| Formula | Symmetry | Case | Method | Remark | Result | experimental value |
|---|---|---|---|---|---|---|
| TlCr<sub>5</sub>Se<sub>8</sub> | C2/m, monoclinic | based on the r2SCAN crystal structure | r2SCANh | - | calculated band gap 1.01 eV | - |
| delafossite silver gallium oxide | R-3m, rhombohedral | - | r2SCAN, Reuss's bound at 300 K | - | B<sub>0</sub> 150 GPa | bulk modulus = 172 GPa (delafossite, powder, high-pressure X-ray diffraction) |
| PdPb2 | I4/mcm | - | DFT (LDA) | - | lattice constant a 6.801 Å; unit cell dimension c 5.759 Å | a = 6.849, c = 5.833 Å (CuAl2 type, X-ray diffraction) |
| beryllium iodide | I4<sub>1</sub>/acd, tetragonal | - | DFT-PBE | it relaxed far from the starting structure | mean atomic volume 38.8 Å^3/atom | volume = 33.01 Å³/atom (diffraction) |
| EuGa<sub>2</sub>Se<sub>4</sub> | Fddd, orthorhombic | - | PBE0 | - | spin moment of europium 6.95 μB | - |
| B1 gadolinium arsenide | - | - | HSEsol | - | E<sub>f</sub> -1.74 eV atom⁻¹ | formation enthalpy = -74.4 kcal/mol (NaCl structure) |
| B1 chromium nitride | - | - | DFT (LDA) | - | spin moment of chromium 1.65 μB | ordered moment = 2.4 μB (for Cr, in the orthorhombic phase below the Néel point, by neutron diffraction) |
| h-yttrium indium oxide | - | - | r2SCAN+rVV10 | - | E<sub>f</sub> -2.91 eV atom⁻¹ | - |